DFT results

When Bi1 P1 S1 Sr4 (I4mm) (at 2 gigapascals) is calculated with GGA-PBEsol, the theoretical lowest direct band-gap energy E_dir is 0.596 eV.

When Hg1 Pb1 Se1 Te1 (R3m) is calculated with vdW-DF-cx (remark: without LO-TO splitting), the highest Γ-point phonon frequency is 151 1/cm.

When In1 Ir1 Rh6 (P4/mmm) is calculated with GGA-PBEsol (remark: doubtful: two programs disagree under PBEsol), the extinction coefficient at 589 nm is 5.516.

When Au1 Pd3 Ta4 (Pm) (+1% (100) biaxial strain) is calculated with HSE06 hybrid DFT, the theoretical bandgap is 0.0 eV.

When Cr1 Ni6 Sn1 (P4/mmm) is calculated with MACE-MPA-0 (machine-learned potential), the V/N is 12 Å³ per atom.

When wurtzite InSb (P63mc) (-1.2% uniaxial strain along [0001]) is calculated with SCAN, the strain-induced change in total energy is 1.715 meV/atom and the stress along the uniaxial loading direction (positive for tension) is -1.076 GPa.

We ran GGA-PBEsol on Li2GeBr4 (I4/mmm) and found that its harmonic mean of the directional hole effective masses is 0.134 m0.

When Al3 Ir7 (C2/m) is calculated with GGA-PBEsol, the V/N is 14 Å³ per atom.

In the lab, unstrained MnGe (B20 cubic, P213) shows an ordered moment of 1.83 μB (for Mn, 10 K, neutron powder diffraction). When B20-type manganese monogermanide (uniaxial [001] strain of +3%) is calculated with r2SCAN meta-GGA, the density of electronic states g(E) within roughly 0.2 eV on either side of the Fermi level is 0.440 states/eV per atom, the spin polarization near E_F is -11.89 % and the largest local magnetic moment (spin contribution) is 2.586 Bohr magnetons.

We ran HSE06 hybrid DFT on Fe1 Pt9 V2 (P4/mmm) and found that its theoretical bandgap is 0.0 eV.

When Al4 Nb1 Pt2 W2 (C222) is calculated with DFT-LDA (remark: doubtful: the average over energy may be far from the value at the Fermi level itself, and can even change the other way), the density of electronic states g(E) within roughly 0.2 eV on either side of the Fermi level is 0.720 states/eV per atom.

When Pb4 S3 Se2 Sn1 (I4/mmm) (uniaxial [110] strain of -2%) is calculated with HSE06 hybrid DFT, the average strain perpendicular to the loading direction is 0.198 %.

We ran rev-vdW-DF2 on Pb3 Te4 (R-3m) and found that its density of electronic states g(E) within roughly 0.2 eV on either side of the Fermi level is 0.693 states/eV per atom.

We ran r2SCAN+D3(BJ) on C18H4Cl4Sb4S4 (P-1) and found that its V/N is 17 Å³ per atom.

When K1 S2 Tm1 (R-3m) is calculated with r2SCAN meta-GGA, the formation energy per atom is -2.1 eV/atom.

When Ag3Au5Al6 (Amm2) (at 7.5 GPa) is calculated with SevenNet-l3i5 (machine-learned potential), the V/N is 16 Å³ per atom.

When MgCo2BiO6 (R3) (at 8 GPa) is calculated with PBEsol+DMFT, the largest local d moment surviving at long times in the paramagnet is 0.208 Bohr magnetons, the instantaneous d-shell moment (maximum over sites) is 1.262 Bohr magnetons and the effective mass enhancement is 1.270.

When Rh1 Ti1 (P4/mmm) (+2% (001) biaxial strain, out-of-plane dimension fixed) is calculated with CHGNet 0.3.0 (machine-learned potential), the strain-induced change in total energy is 12.40 meV/atom and the ⟨σ_∥⟩ (tension positive) is 5.586 GPa.

We ran HSE06 hybrid DFT on C1 Sc2 Sn1 Y1 (P4/mmm) and found that its frequency of the lowest Γ-point optical mode (negative values denote imaginary frequencies) is 96.71 1/cm.

When BaAg2C2O6 (P-3) (on the lattice of PbAg2C2O6) is calculated with DD-r2SCANH, the theoretical lowest direct band-gap energy E_dir is 6.221 eV.

When Fe2NiZnC (P4/mmm) (spins up-up-down) is calculated with r2SCAN meta-GGA (remark: doubtful), the energy relative to the FM-initialized state is -9.816 meV per Fe atom.

We ran HSE12s on Ag3 Ga2 (C2/m) and found that its V/N is 19 Å³ per atom.

We ran DD-PBE0 on MgLa2GeO6 (R-3) (-2% biaxial strain in the (0001) plane) and found that its theoretical bandgap is 6.4 eV.

We ran vdW-DF2 on C1 Ge2 Sn7 (Imm2) and found that its theoretical bandgap is 0.0 eV.

We ran HSE12 on SrCa5Se6 (C2/m) and found that its theoretical lowest direct band-gap energy E_dir is 4.038 eV.

When CS2 (Cmce) at ambient pressure is measured, the highest zone-centre phonon is 1530 cm⁻¹ (ATR infrared). When carbon disulfide (P42/mnm) (at 3 gigapascals) is calculated with HSE06+D3 (remark: without LO-TO splitting), the highest Γ-point phonon frequency is 1551 1/cm.

We ran r2SCAN50 on Ag1 Au1 Cl6 (P312) (remark: doubtful) and found that its theoretical lowest direct band-gap energy E_dir is 3.205 eV.

We ran r2SCAN meta-GGA on Al2 Co2 Ir1 Mn2 Pd1 (P-4m2) and found that its theoretical bandgap is 0.0 eV.

In experiments on In1 Sb1 Se3 (α, orthorhombic), the density is 6.07 g/cm³. When In1 Sb1 Se3 (Cc) is calculated with GGA-PBEsol, the crystallographic density D_x is 5.732 g/cm³, the average nearest-neighbor distance is 2.615 Å, the unit-cell parameter a is 11.08 Å, the cell length b is 6.898 Å, the lattice parameter c is 7.311 Å and the β (conventional cell) is 101.0 deg.

We ran r2SCAN meta-GGA on Bi1 Cs1 H1 In1 (P3m1) (+2% (0001) biaxial strain) and found that its strain-induced change in total energy is 4.142 meV/atom and its ⟨σ_∥⟩ (tension positive) is 1.027 GPa.

When YAl3B4O12 (R32) at ambient pressure is measured, the optical gap is 7.5 eV (ultraviolet transmission cutoff). When YAB (YAl3B4O12) (at 16 gigapascals) is calculated with HSE06 hybrid DFT, the theoretical bandgap is 7.6 eV.

We ran HSE06 hybrid DFT on Cd5Be3S7Te (Cm) (-2% uniaxial strain along [010]) and found that its distance from Be to its farthest first-shell neighbor is 2.391 Å and its average strain perpendicular to the loading direction is 0.558 %.